LDA gives a neutral Ta vacancy in Ta2NbN3 in R32 (24-atom cell) a calculated gap between filled and empty levels of 0.000 eV.

PBE predicts that the (110) surface of rock-salt TiN in Fm-3m (17.8 Å film) has a calculated band gap of 0.0 eV. Experiment gives bulk TiN (rock-salt (B1), Fm-3m) a band gap of 0 eV (a metal, no gap).

PBE predicts that Fe3CoNi8 in Cmmm has a density of states within about 0.4 eV of the Fermi level of 0.807 states/eV per atom, a spin polarisation near the Fermi level of -56.16 % and a largest spin moment on one atom of 2.875 μB.

PBE predicts that thortveitite-type Y2Si2O7 has a volume of 13 Å³ per atom. When it is measured, the volume is 12.92 Å³/atom (280 K, diffraction).

LDA gives AlYO3(11-20) in R-3c (7.9 Å film) a calculated band gap of 3.9 eV.

PBE predicts that P substituting for Se in NiAsSe in P213 (1 in 8) has a lattice constant a of 5.849 Å, a mean distance from the doped site to its 4 nearest neighbours of 2.362 Å and a change in volume per atom of -1.576 %.

PBEsol gives PtPdRb4C4(0 1 0) in C2/m (8.0 Å film) an electron affinity of 1.8 eV.

EAM (force field) predicts that fcc Ni(0 0 1) (12.1 Å film) has a surface energy of 1.6 J/m². Experiment gives Ni (Fm-3m) a mean surface energy of 2.28 J/m² (solid-vapor surface).

AM05 gives rhombohedral In2O3(0001) (4.9 Å film) (remark: doubtful: it includes the strain energy of another functional's geometry) a surface energy of 1.3 J/m².

PBEsol predicts that Ga4Sb3As in P-43m has a density of states within about 0.4 eV of the Fermi level of 0.037 states/eV per atom and an energy of mixing from GaSb and GaAs in the F-43m structure of 19.47 meV/atom.

PBE predicts that L10 PtCo(1 0 1) in P4/mmm (6.5 Å film) has a surface energy of 1.7 J/m².

r2SCAN predicts that a neutral O-site vacancy (VO) (site 1 of 3) in Al2O3 in R3m (35-atom cell) has a calculated widest gap near the Fermi level of 3.947 eV and a calculated gap between filled and empty levels of 3.947 eV. Experimentally, undoped Al2O3 (phase not stated) has a band gap of 8.8 eV (approximate).

PET-OMat-S (machine-learned potential) predicts that orthorhombic MgGeN2(1 0 0) (8.2 Å film) has a surface energy of 1.6 J/m².

PBEsol gives the (001) surface of Cu in Fm-3m (3.6 Å film) a mean distance to the nearest neighbour of 2.468 Å, a distance between the film's outermost nuclei of 1.700 Å and a shortest distance between two atoms of 2.468 Å.

r2SCAN predicts that V2Nb3TaC6(1 0 0) in C2/m (9.2 Å film) has a work function of 4.1 eV.

LAK predicts that a freestanding sheet of CdPSe3 in R-3 (1 layer) has a hole mass (harmonic mean over directions) of 0.556 m_e.

LDA gives Ga2NAs in P-4m2 a calculated gap between filled and empty levels of 0.000 eV.

HSE03 gives the (001) surface of SnF2 in P41212 (10.6 Å film) an electron affinity of 2.1 eV.

PET-OMat-S (machine-learned potential) predicts that Ru2GeSi in P4/mmm has a formation energy of -0.4 eV per atom.

RPBE gives SnSi2(1 0 0) in I-4m2 (8.3 Å film, hydrogen-capped) an ionization potential of 4.5 eV.

SevenNet-0 (machine-learned potential) predicts that GeSiO4 in Pmmm has a formation energy of -2.1 eV per atom.

PBEsol predicts that the (010) surface of K4HfCS6 in Imm2 (17.0 Å film) has an ionization potential of 4.6 eV.

PBEsol predicts that HfZrTi2Si8 in Cm has a density of states within about 0.4 eV of the Fermi level of 0.277 states/eV per atom.

PBE gives a neutral interstitial N atom (N_{i}) in alpha-Zr in P63/mmc (36-atom cell) a largest shift of a host atom of 0.026 Å.

PBE predicts that Ga2YLaO6 in I-42m (remark: doubtful: the cell and its end members may not have kept one structure) has an energy of mixing from LaGaO3 and YGaO3 in the I4/mcm structure of -0.536 meV/atom.

PBEsol predicts that L11 CuNi(10-10) (4.3 Å film) has a work function of 4.9 eV.

PET-OMAD-S (machine-learned potential) predicts that IrRu in P4/mmm has a bulk modulus of 345 GPa.

LDA gives zinc-blende SiC(1 1 0) (6.2 Å film, hydrogen-capped) (remark: doubtful: it includes the strain energy of another functional's geometry) a surface energy relative to the bulk and H2 molecules of -0.182 J/m².

r²SCAN+rVV10 predicts that Zn substituting for Co in CoAl3 in P4/mmm (1 in 8) has a density of states within about 0.4 eV of the Fermi level of 0.432 states/eV per atom.

r2SCAN predicts that a neutral Se-site vacancy (VSe) (site 6 of 6) in ZnHgCd3Se5 in Cm (40-atom cell) has a mean outward shift of the defect site's first shell of neighbours of -0.407 Å and a largest shift of a host atom of 0.936 Å.

PBEsol predicts that a neutral Al-site vacancy (VAl) (next to 8 Al and 5 Ni) in Al5Ni2 in C2/m (28-atom cell, Ni-rich) has a formation energy of 0.4 eV.

SevenNet-0+D3(BJ) (machine-learned potential) gives Al3ScN4(11-20) in P3m1 (6.4 Å film) a surface energy of 2.1 J/m².